First-principles data

## orthorhombic KCu2NbS4 [Ama2, orthorhombic]
r2SCAN results
density: 3.41 g/cm³
energy above competing phases: -8 meV/atom
cohesive energy: 4.36 eV/atom

## marcasite-type RuP2 [Pnnm]
r2SCAN results
volume: 14.6 Å³/atom
lab value: volume = 14.42 Å³/atom (diffraction)

## cubic Ba3SrO4 [Pm-3m, cubic], neutral V_O defect, at the O-rich extreme
r2SCAN results
formation energy: 5.99 eV

## PbSe2 [I4/mcm], (213) surface
r2SCAN+rVV10 results
work function: 5.02 eV

## monoclinic Gd12Ta3SbO28 [C2/m, monoclinic]
r2SCAN results
volume: 13.6 Å³/atom

## ScHf5N4 [C2/m], interstitial O
r2SCAN results
change of the cell's net moment with one O atom added: 0.00 μB

## tetradymite-type Bi2Te2Se, Cu_i defect
a hydrogen-like model (on r2SCAN+rVV10's band mass) results
remark: a hydrogen-like estimate
defect's donor level, below the conduction-band bottom: 0.00 eV
defect's deepest level, from the nearer band edge: 0.00 eV

## orthorhombic Ca2Ga3(112) slab [Immm, orthorhombic]
r2SCAN results
surface energy: 0.70 J/m2

## triclinic Rh3BSb [P-1, triclinic]
r2SCAN results
shear modulus: 72 GPa
Young's modulus: 192 GPa

## orthorhombic Na2MgBr4(111) slab [Pbam, orthorhombic]
r2SCAN+rVV10 results
adsorption energy of CO by the try's functional: -0.453 eV
length of the adsorbed CO's bond: 1.124 Å

## MgSc2Zr4O12 [P-1]
r2SCAN results
shear modulus: 81 GPa
Young's modulus: 212 GPa

## RhPt7 [Fm-3m]
r2SCAN results
density: 20.11 g/cm³
energy above competing phases: 10 meV/atom
cohesive energy: 5.63 eV/atom
states at Fermi level: 1.37 per eV per atom

## wurtzite AlAs [P63mc]
r2SCAN+rVV10 results
bulk modulus: 77 GPa
lab value: AlAs (zincblende, F-43m): bulk modulus = 77 GPa

## UPd2Al3 [P6/mmm], (11-21) surface
r2SCAN results
work function: 4.05 eV

## tetragonal ScNiGa5(112) slab [P4/mmm, tetragonal]
RPBE results
remark: relaxed again to a volume 8% larger than its try's
adsorption energy of O by RPBE: -0.61 eV
adsorption energy of CO by RPBE: -1.12 eV
adsorption energy of O less that of CO by RPBE: 0.51 eV

## hexagonal Ta2V3Si [P63/mmc, hexagonal]
revTPSS results
volume: 14.3 Å³/atom

## monoclinic Mn24ZrSi7O32F16 [Cm, monoclinic]
r2SCAN+U results
largest atomic moment: 4.23 μB
magnetisation: 0.00 T
lead of parallel spins over the best other order: -24 meV per magnetic atom

## triclinic MnFe4Ga(1-22) slab [P-1, triclinic]
r2SCAN results
surface energy: 2.03 J/m2

## rhombohedral La2Ni3Ir(01-15) slab [R-3m, rhombohedral], non-spin-polarized
r2SCAN results
work function: 2.68 eV

## triclinic Co5Fe3(PO4)6 [P-1, triclinic], ion: Cu, by: interstitial, directions: 1
r2SCAN+U (on a learned potential's structures, which DFT didn't relax again where its forces were small, with any size correction from that potential's own relaxations) results
remark: here with no correction for the supercell's size
migration barrier for interstitial Cu along the easiest path: 1.251 eV

## RbMg3Al8 [P3m1]
r2SCAN results
formation energy: 0.07 eV/atom

## AgCd2GaS4 [Pmn21]
r2SCAN+rVV10 results
bulk modulus: 66 GPa

## orthorhombic Ta5Co [Cmmm, orthorhombic]
r2SCAN results
bulk modulus: 202 GPa

## orthorhombic CuMg28AuAl2O32 [Cmmm, orthorhombic]
r2SCANh results
computed band gap: 1.77 eV

## orthorhombic Sc3Mg4Al [Immm, orthorhombic]
PBEsol results
shear modulus: 31 GPa
Young's modulus: 77 GPa

## CuAu6In2 [P42/mnm], (301) surface
the study of adsorption in BEEF-vdW (on RPBE's structures) results
spread of the adsorption energy of OH over BEEF-vdW's ensemble: 0.25 eV

## triclinic PdAl7W12O48 [P1, triclinic]
r2SCAN results
remark: the magnetic order is undecided
net magnetic moment: 0.01 μB/atom

## monoclinic TiTe3 (titanium tritelluride) [P21/m, monoclinic], (10-1) face
optB86b-vdW results
work function: 4.81 eV

## Y2Zn2Te [P-6m2], (0001) surface
RPBE results
adsorption energy of O by RPBE: -2.75 eV
adsorption energy of C by RPBE: 2.08 eV
adsorption energy of C less that of O by RPBE: 4.83 eV

## Sc3Ru2ZnC [P4/mmm]
r2SCAN results
density: 6.21 g/cm³
cohesive energy: 5.29 eV/atom
states at Fermi level: 0.70 per eV per atom

## monoclinic CsTaI6 [C2/c, monoclinic]
an optimally tuned hybrid (PBE-based) results
tuned share of exact exchange at short range: 38.6 %
spread of the Wannier function that it's tuned on: 2.75 Å²

## rhombohedral BiMgO3 [R3, rhombohedral]
r2SCAN results
electronic permittivity by r2SCAN: 5.11